When unstrained CuS (P63/mmc) is measured, the volume is 16.82 Å³/atom (55 K, diffraction). According to r2SCAN+D4, tetragonal CuS (P42/mmc) (-1.5% strain applied along the [110] axis) has a volume of 18 Å³/atom.
According to PBE+D3(BJ), TiS2 (P-3m1) has a density of states within about 0.2 eV of the Fermi level of 0.179 states/eV per atom, a mean Fermi velocity of 3.335 10⁵ m/s, a shear modulus (Hill average) of 35.57 GPa, a Young's modulus (Hill average) of 84.84 GPa, an elastic constant C11 of 147.0 GPa and an elastic constant C12 of 28.29 GPa.
At the DFT-PBE level, monoclinic ordered Ga0.5Al1.5NP (Pm) shows a bulk modulus of 120 GPa.
At the PET-OMat-S (machine-learned potential) level, orthorhombic FePtNi2 (Pmmm) (under biaxial strain of -2.4% in the (001) plane) shows an energy relative to the unstrained cell of 13.61 meV/atom and a mean in-plane stress, positive in tension of -5.173 GPa.
At the MS2 level, AgSbSe2 (R-3m) shows a density of states within about 0.2 eV of the Fermi level of 0.106 states/eV per atom.
At the DFT-PBE level, tetragonal HfSnO4 (I41md) shows a lattice constant a of 6.864 Å, a lattice constant c of 6.499 Å, a density of 7.835 g/cm³ and a mean distance to the nearest neighbour of 2.094 Å.
At the DFT-PBE level, Fe2Co3Ni3 (P-4m2) shows a net moment of 1.5 μB/atom.
In experiments on RuAl (Pm-3m), the shear modulus is 106 GPa (polycrystal, experimental column of Table 8) and the Young's modulus is 271 GPa (polycrystal, experimental column of Table 8). According to DFT-PBEsol, B2 RuAl has a density of states within about 0.2 eV of the Fermi level of 0.773 states/eV per atom, a mean Fermi velocity of 5.686 10⁵ m/s, a shear modulus (Hill average) of 116.9 GPa, a Young's modulus (Hill average) of 297.9 GPa, an elastic constant C11 of 342.0 GPa and an elastic constant C12 of 159.8 GPa.
According to DFT-PBE, cubic ScFeTe3 (Pm-3m) has an energy of formation of 0.1 eV/atom.
According to GFN1-xTB (tight binding), VW3S2Se6 (Pm) has a lowest optical phonon at the zone centre (negative if imaginary) of 19.96 cm⁻¹.
According to DFT-PBEsol, monoclinic ordered Ta2.5Nb2.5Ge3 (Cm) ([010]–[100] shear strain: +3.6%) has a density of states within about 0.4 eV of the Fermi level of 0.401 states/eV per atom, an energy relative to the unstrained cell of 9.317 meV/atom and a shear stress of 5.024 GPa.
When Ba2BiTaO6 (R-3) is measured, the band gap is 3.2 eV (film, 40 nm, optical absorption). According to B3LYP+D3(BJ)-ATM, Ba2BiTaO6 (R-3) has a calculated band gap of 4.0 eV.
According to DFT-PBEsol, monoclinic ordered In0.5GaAl0.5S3 (Cm) has a calculated smallest direct gap of 1.395 eV.
According to MACE-MPA-0 (machine-learned potential), trigonal Cu2GaScO4 (P-3m1) has a bulk modulus of 131 GPa.
Experimentally, SrZrO3 (Pnma) has a volume of 13.79 Å³/atom (diffraction). According to AM05, cubic SrZrO3 (Pm-3m) has a volume of 14 Å³/atom.
At the AM05 level, trigonal WMo2 (P-3m1) shows a volume of 15 Å³/atom.